Computed values

orthorhombic Ge2Ni3SiTi3 [Imm2, No. 44] was studied in DFT (PBEsol), where its V/N equals 14 Å^3/atom. Within HSE06 hybrid DFT, cubic KN2V [Fd-3m, No. 227] is found to have a V/N of 17 Å^3/atom. Fe6GaCd [P4/mmm] was studied in PET-OMat-S (machine-learned potential), where its V/N equals 13 Å^3/atom. Within HSE12s, trigonal Ag4Co3Cu5 [P3m1, No. 156] is found to have a V/N of 15 Å^3/atom. Within GFN1-xTB (tight binding), tetragonal ordered InAs0.75Sb0.25 [P-4m2, No. 115] is found to have a V/N of 30 Å^3/atom. Ba2CuOsO6 [I4/m] (-3% biaxial strain in the (001) plane) was studied in SevenNet-l3i5 (machine-learned potential), where its V/N equals 14 Å^3/atom. rhombohedral AlSb [R-3m, No. 166] (P = 4 GPa) was studied in DFT (PBEsol), where its V/N equals 21 Å^3/atom. Experimentally, AlSb (F-43m) at ambient pressure has a volume of 28.86 Å³/atom (diffraction). Within PET-OMAD-S (machine-learned potential), tetragonal Ag2MgS4Sn [I-42m, No. 121] is found to have a V/N of 23 Å^3/atom.